Computed values

compound, symmetry, system, functional, remark, mean atomic volume [Å3/atom], experiment
SrZrC2I2, "Cm, no. 8", -, PBE+D3(BJ), -, 24.2, -
ordered GaP0.25As0.75, "R3m, no. 160", -, MACE-MPA-0 (machine-learned potential), -, 22.9, -
La2RuAlO6, P4/mmm, at 2.5 GPa, PET-OMat-S (machine-learned potential), -, 11.7, -
LiIn3O2, "R-3m, no. 166", -, SevenNet-l3i5 (machine-learned potential), doubtful: it relaxed to a cell whose proportions differ from the given one's by over 8%, 21.0, -
3R-MoSSe, -, -, optB88-vdW, -, 19.9, -
NiB, Cmcm, -, GGA-PBEsol, -, 7.8, volume 8.02 Å³/atom (diffraction)
ordered Sn0.5Ge0.25Si0.25, "P-4m2, no. 115", under 4.5 GPa, r²SCAN+SOC, -, 26.3, -
Ni3PdSi4, "Pm, no. 6", uniaxial strain ε = +1.2% along [010], MACE-MPA-0 (machine-learned potential), -, 12.8, -
W2MoO9, "P-3m1, no. 164", +1.2% (0001) biaxial strain, GGA-PBE, -, 14.2, -
K2NiF4-type Sr2MnO4, -, -, GGA-PBEsol, -, 12.5, volume 12.80 Å³/atom (diffraction)
NaBiSe2, "R-3m, no. 166", -, PET-OMat-S (machine-learned potential), -, 27.6, -
ordered Ta0.5Nb0.5As, "Imm2, no. 44", +1% (001) biaxial strain, r²SCAN, -, 17.7, -
Zn2SeTe, P-6m2, -, MACE-MPA-0 (machine-learned potential), -, 21.7, -
Li2S (lithium sulphide), "Pn-3m, no. 224", -, GGA-PBEsol, -, 23.4, Li2S (Fm-3m): volume 15.62 Å³/atom (diffraction)
FeNbS4, Pm, -, rev-vdW-DF2, -, 17.3, -
MnSnTa2O8, C2/m, +0.8% biaxial strain in the (100) plane, GGA-PBE, -, 15.4, -
Mg3Au, "P63/mmc, no. 194", +0.8% (0001) biaxial strain, EAM (force field), -, 23.0, unstrained Mg3Au (P63/mmc): volume 19.72 Å³/atom (diffraction)
NaMnSb, "P4/nmm, no. 129", -, GGA-PBE, not the ground state, 24.4, -
HfWMo2N4, "C2/m, no. 12", +3% (001) biaxial strain, GGA-PBE, -, 11.0, -
Ba2TiVS6, "P-3m1, no. 164", +2% (0001) biaxial strain, SevenNet-0 (machine-learned potential), -, 23.9, -
InGa4AlN6, "P3m1, no. 156", uniaxial strain ε = -2% along [0001], PET-MAD-S 1.6 (machine-learned potential), -, 11.7, -
NbAl12, "Im-3, no. 204", -, GGA-PBEsol, -, 17.0, -
Nb3W4Mo, "Cmm2, no. 35", -2% (001) biaxial strain, GGA-PBE, -, 16.4, -
ordered In0.5Ga0.25Al0.25As, "P3m1, no. 156", -, GFN1-xTB (tight binding), -, 24.7, -